Calculations on Sr2NCl in R-3m (-3% (0001) biaxial strain) with GGA-PBE yield a lattice constant a of 3.797 Å, a c-axis lattice parameter of 21.70 Å, a crystal density of 4.131 g cm⁻³, a mean NN distance of 2.725 Å, a distance from nitrogen to the closest atom in its first coordination shell of 2.588 Å and a maximum distance from N to its first-shell neighbors of 2.588 Å. In experiments on unstrained Sr2NCl (R-3m), a = 3.889, c = 20.898 Å (powder diffraction). Calculations on Zr4Al3C6 in P63/mmc with r2SCAN meta-GGA yield a lattice constant a of 3.348 Å, a c-axis lattice parameter of 33.04 Å, a crystal density of 5.363 g cm⁻³, a mean NN distance of 2.169 Å, a distance from aluminum to the closest atom in its first coordination shell of 1.933 Å and a maximum distance from Al to its first-shell neighbors of 2.052 Å. With GGA-PBEsol, we obtain for SnGeO4 in Pnc2 a lattice constant a of 5.016 Å, a unit-cell edge length b of 4.567 Å, a c-axis lattice parameter of 5.551 Å, a crystal density of 6.669 g cm⁻³ and a mean NN distance of 1.898 Å. With GGA-PBE, we obtain for TiMoN2 in R-3m a lattice constant a of 3.006 Å, a c-axis lattice parameter of 15.07 Å, a crystal density of 7.258 g cm⁻³ and a mean NN distance of 2.122 Å. With GGA-PBE, we obtain for TiTaNbCo9 in P4mm (+1% (001) biaxial strain) a lattice constant a of 3.651 Å, a c-axis lattice parameter of 10.72 Å, a crystal density of 9.905 g cm⁻³, a mean NN distance of 2.543 Å, a distance from cobalt to the closest atom in its first coordination shell of 2.526 Å and a maximum distance from Co to its first-shell neighbors of 2.582 Å. With r2SCAN meta-GGA, we obtain for TaN in P63/mmc a lattice constant a of 2.907 Å, a c-axis lattice parameter of 5.901 Å, a crystal density of 14.99 g cm⁻³, a mean NN distance of 2.235 Å, a distance from nitrogen to the closest atom in its first coordination shell of 2.235 Å and a maximum distance from N to its first-shell neighbors of 2.235 Å. Experimentally, TaN (P63/mmc) has a = 3.048, c = 4.918 Å (diffraction). Experimentally, TaN (hexagonal, P-62m) has a density of 14.1 g/cm³ (directly measured, not X-ray density). With r2SCAN meta-GGA, we obtain for ZrTiTa2Si2 in Amm2 (at 3 GPa) a lattice constant a of 4.473 Å, a unit-cell edge length b of 3.646 Å, a c-axis lattice parameter of 12.20 Å, a crystal density of 9.298 g cm⁻³, a mean NN distance of 2.592 Å and a distance from silicon to the closest atom in its first coordination shell of 2.533 Å. With GGA-PBE, we obtain for beta-Ge3N4 (uniaxial strain ε = +0.8% along [0001]) a lattice constant a of 8.117 Å, a c-axis lattice parameter of 3.139 Å, a crystal density of 5.080 g cm⁻³, a mean NN distance of 1.856 Å, a distance from nitrogen to the closest atom in its first coordination shell of 1.852 Å and a maximum distance from N to its first-shell neighbors of 1.864 Å. Measurements on unstrained Ge3N4 (phase not stated) find a density of 5.25 g/cm³ (300 K). Measurements on unstrained Ge3N4 (β, P63/m) find a = 8.028, c = 3.077 Å.